First-principles data

| Formula | Space group | System | Method | Remark | Result | measured |
|---|---|---|---|---|---|---|
| Zr₂Ga | I4/mcm | - | optB86b-vdW | - | lattice parameter along the a axis 6.666 Å; lattice parameter c 5.411 Å | a = 6.712, c = 5.443 Å (CuAl2 type) |
| La₃Te₄ | I-43d | - | BLYP | - | lattice parameter along the a axis 9.946 Å | a = 9.621 Å (Th3P4 type) |
| Rh2TiSn | I4/mmm | - | r2SCAN | - | lattice parameter along the a axis 4.124 Å; lattice parameter c 7.315 Å | - |
| Co₃Al₂Si₃O₁₂ garnet | - | - | r2SCAN+U | - | effective isotropic shear modulus μ 94.9 GPa; tensile modulus (isotropic) 244 GPa; isotropic Poisson ratio ν 0.283; second-order elastic constant C11 318 GPa; second-order elastic constant C12 122 GPa; second-order elastic constant C13 122 GPa | - |
| K2Au2SnS4 | P-1 | - | rev-vdW-DF2 | - | lattice parameter along the a axis 7.244 Å; b 8.188 Å; lattice parameter c 9.179 Å; angle between the b and c axes 72.10 °; unit-cell angle β 82.93 °; interaxial angle gamma 69.22 ° | - |
| rock-salt CoO | Fm-3m | - | RPBE | in its own antiferromagnetic order | net magnetic moment μ 0.0 μB per atom | - |
| FeSi2 | Cmce | - | revPBE | - | net magnetic moment μ 0.0 μB per atom | - |
| beta-Na₂S₂ | P6₃/mmc | - | r2SCAN-L | - | lattice parameter along the a axis 4.430 Å; lattice parameter c 10.175 Å | a = 4.494, c = 10.228 Å (β, Li2O2 type, X-ray diffraction) |
| BiTaO4 | Pnna | on the r2SCAN structure | G0W0@PBE | - | calculated smallest direct band-gap energy E_g,dir 4.46 eV | BiTaO4 (P-1): band gap = 3.06 eV (powder, UV-vis diffuse reflectance) |
| CsSbS₂ | P2₁/c | after r2SCAN+rVV10 structural relaxation | CAM-B3LYP | - | calculated energy gap 5.3 eV | - |
| TeCl₄ | C2/c | - | RPBE | it relaxed far from the starting structure | cell volume per atom 46 Å3/atom | volume = 30.23 Å³/atom (diffraction) |
| sphalerite (ZnS) | - | - | r2SCAN | - | lattice parameter along the a axis 5.392 Å | a = 5.41 Å (cubic, 300 K) |
| hexagonal TbInO₃ | P6₃cm | with r2SCAN cell and atomic positions | G0W0@PBE | 4f levels left out | calculated energy gap 3.7 eV | - |
| beta-K₃AlF₆ | - | - | vdW-DF3-opt2 | - | E_form -3.3 eV atom⁻¹ | K3AlF6 (I41/a): formation enthalpy = -3330 kJ/mol, or -3.45 eV/atom (298 K, thermochemical tables) |
| Rb₃Sb₂Br₉ | P-3m1 | - | vdW-DF-cx | - | E_form -1.2 eV atom⁻¹ | - |
| orthorhombic EuF₃ | - | - | PBE | - | cell volume per atom 13 Å3/atom | volume = 12.74 Å³/atom (diffraction) |
| Fe₄O₅ | Cmcm | - | HSE06 | - | calculated energy gap 0.0 eV | - |
| ScOs₂ | P6₃/mmc | - | revPBE+D3 | - | Os spin moment 0.00 Bohr magnetons | - |
| tetragonal Na₃PS₄ | P-42₁c | - | HSEsol | without LO-TO splitting | ω_max(Γ) 583 1/cm | highest zone-centre phonon = 570 cm⁻¹ (powder, 100 K, Raman) |
| α-MnS | Fm-3m | - | HSE06+D3 | D3 may have made this false; in its own antiferromagnetic order | net magnetic moment μ 0.0 μB per atom | - |
| CeIn₃ | Pm-3m | - | LDA | - | E_form -0.4 eV atom⁻¹ | formation enthalpy = -47.88 kcal/mol (AuCu3 type, 298 K, DTA) |
| beryllonite (NaBePO₄) | P2₁/c | - | PBE0 | - | optical permittivity ε_opt 2.38 | - |
| tetragonal scheelite BiVO4 | I41/a | - | r2SCAN | - | E_form -2.1 eV atom⁻¹ | - |
| CsSmCdSe3 | Cmcm | - | PBE0 | 4f levels left out | calculated energy gap 3.7 eV | band gap = 2.47 eV (single crystal, (010) face) |
| γ-AgI | - | - | r2SCANh | - | optical permittivity ε_opt 4.37 | electronic permittivity = 4.9 (zincblende) |
| Mn₂ZnAs₂ | P-3m1 | - | PBE | - | cell volume per atom 18 Å3/atom | volume = 19.13 Å³/atom (diffraction) |
| K2CuIn3Se6 | C2/c | - | SCAN | - | lattice parameter along the a axis 11.518 Å; b 11.531 Å; lattice parameter c 21.326 Å; unit-cell angle β 97.87 ° | - |
| L12 FePd₃ | - | - | B3LYP | - | lattice parameter along the a axis 3.934 Å | a = 3.851 Å (cP4, L1_2 type) |
| Ba₃Ta₂Se₉ | P2₁/c | - | HSEsol | - | E_form -1.5 eV atom⁻¹ | - |
| TbB₄ | P4/mbm | - | SCAN | - | second-order elastic constant C33 458 GPa; second-order elastic constant C44 116 GPa; second-order elastic constant C66 140 GPa | - |
| wolframite-type ZnWO₄ | - | - | vdW-DF-cx | - | cell volume per atom 11 Å3/atom | volume = 11.03 Å³/atom (diffraction) |
| dolomite (CaMg(CO₃)₂) | - | - | PBE0, Reuss's bound, as under hydrostatic pressure | - | incompressibility 91 GPa | bulk modulus = 94 GPa (single crystal, single-crystal X-ray compression) |